Calculated properties

## Mo$_6$Co$_5$Si$_7$ (C2/m)
r²SCAN results
volume: 12.1 Å^3/atom

## Li$_2$Nb$_3$O$_3$ (C2/m)
r²SCAN results
volume: 12.1 Å^3/atom

## NiCoTe$_3$ (P312)
r2SCAN+rVV10 results
volume: 20.6 Å^3/atom

## SrZr$_3$CS$_5$ (P2$_1$/c)
r²SCAN results
volume: 20.6 Å^3/atom

## BaCu3NbO5 (Pc)
r²SCAN results
volume: 14.7 Å^3/atom

## ScWAs$_3$ (C2/m)
r2SCAN+rVV10 results
volume: 19.0 Å^3/atom

## IrMo3Te5 (P-1), no spin
r2SCAN+rVV10 results
volume: 27.3 Å^3/atom

## ordered Sc$_{0.75}$Ga$_{0.25}$N (Pmn2$_1$)
r²SCAN results
volume: 11.4 Å^3/atom

## Ta$_2$Co$_3$Ge (P6$_3$/mmc)
r²SCAN results
volume: 12.9 Å^3/atom

## platinum(III) oxide (P2/m)
r²SCAN results
volume: 11.6 Å^3/atom

## Mg2Ta7V2Be32C26 (P4/mmm)
PBEsol results
volume: 8.0 Å^3/atom

## YGa$_3$O$_6$ (Pna2$_1$)
r²SCAN results
volume: 11.2 Å^3/atom

## vanadium monosulfide (Pmmn)
r²SCAN results
volume: 15.9 Å^3/atom
lab value: VS (P63/mmc): volume 14.21 Å³/atom (diffraction)

## rutile iron dioxide
r²SCAN results
volume: 8.7 Å^3/atom
lab value: FeO2 (P1): volume 14.21 Å³/atom (diffraction)

## AlTiSe3 (P21/m)
r2SCAN+U+rVV10 results
volume: 23.4 Å^3/atom

## copper germanate (P2$_1$/c)
r2SCAN+U results
volume: 10.2 Å^3/atom
lab value: CuGeO3 (Pmma): volume 11.95 Å³/atom (diffraction)

## LaYNi$_2$Te$_5$ (P4mm)
r2SCAN+rVV10 results
volume: 26.0 Å^3/atom

## Sr2Sc2O5 (P21/c)
r²SCAN results
volume: 14.1 Å^3/atom

## HfInGa$_2$ (P4/mmm)
r²SCAN results
volume: 20.4 Å^3/atom

## CuGaMoO$_5$ (Pbcn)
r²SCAN results
volume: 11.2 Å^3/atom

## Sc$_3$InSe$_4$ (P4/mmm)
r2SCAN+rVV10 results
volume: 25.5 Å^3/atom

## Ag2BiGeO5 (P-1)
r2SCAN+rVV10 results
volume: 15.5 Å^3/atom

## BaCr$_2$Te$_4$ (Pmmn)
r²SCAN results
volume: 32.8 Å^3/atom

## ordered Mg$_{0.5}$Zn$_{0.5}$MoN$_2$ (R3m)
r²SCAN results
volume: 10.1 Å^3/atom

## Co$_3$RhSi$_2$ (R-3m)
r²SCAN results
volume: 11.6 Å^3/atom

## Y$_2$NiO$_5$ (C2/m)
r2SCAN+U results
volume: 12.4 Å^3/atom

## Cu8Al4CrGeO14 (Cm)
r²SCAN results
volume: 10.3 Å^3/atom

## IrTa$_2$O$_7$ (C2/c)
r2SCAN+rVV10 results
volume: 11.4 Å^3/atom

## La$_2$HfO$_4$ (Pnma)
r²SCAN results
volume: 18.6 Å^3/atom

## MnGeTe$_3$ (C2/m)
r²SCAN results
volume: 30.2 Å^3/atom

## strontium peroxide (P1)
r2SCANh results
volume: 15.2 Å^3/atom
lab value: SrO2 (I4/mmm): volume 13.76 Å³/atom (diffraction)

## Bi2S3 (P21/m)
r2SCAN+rVV10 results
volume: 27.3 Å^3/atom
lab value: Bi2S3 (Pnma): volume 25.35 Å³/atom (diffraction)